compound, symmetry, case, functional, remark, result, experiment
K2LiOCl, #123, -, PBEsol, -, volume 20.9 Å³/atom, -
ScZrN2, #12, -, rSCAN, -, density of states within about 0.4 eV of the Fermi level 0.219 states/eV per atom, -
Mg3GeC2N6, #12, -, HLE17, -, electron effective mass 0.73 m_e, -
In3Ga5Se5S3, #156, -, rVV10, without LO-TO splitting, highest zone-center phonon 294 cm-1, -
Sc6YInO12, R-3, -, PBEsol, -, electron effective mass 2.18 m_e, -
HfHgSe2, #166, -, HSE06, doubtful: it includes the strain energy of another functional's geometry, formation energy -1.14 eV/atom, -
Ba2MgS2I2, #139, -, PBEsol, -, bulk modulus 36 GPa, -
MgGeO3, C2/m, -, r2SCANh, -, calculated band gap 4.57 eV, "MgGeO3 (Pbca): optical gap 5.68 eV (polycrystal, 295 K, diffuse reflectance)"
ZrTi2N3, #129, -, r2SCAN+SOC, -, formation energy -1.89 eV/atom, -
KGaSe2, I4/mcm, on the lattice of KGaPo2, HISS, without LO-TO splitting, highest zone-center phonon 244 cm-1, -
ZrWSn2Se6S2, #12, -, PBEsol, -, density of states within about 0.4 eV of the Fermi level 0.455 states/eV per atom; shear modulus (Hill average) 17.04 GPa; Young's modulus (Hill average) 43.20 GPa; highest zone-centre vibration of the computed cell 319.2 cm⁻¹; Poisson's ratio (Hill average) 0.267; longitudinal speed of sound in a polycrystal 3.011 km/s, -
Hf2TaSe3Te3, #156, (0001) in-plane biaxial strain of -4.5%, r2SCAN+D3(BJ), without LO-TO splitting, highest zone-center phonon 251 cm-1, -
Cs3RbPd2Te4, #5, -, revPBE0, -, calculated smallest direct gap 2.234 eV, -
TlGaCl5F, #1, -, r2SCAN+D3(BJ)-ATM, -, electron effective mass 0.51 m_e, -
Hf2Nb2CN3, P-3m1, -, HSE03, -, volume 11.2 Å³/atom, -
Y6CrIn2N3, #12, -, r²SCAN, -, magnetic moment 0.41 μB/atom, -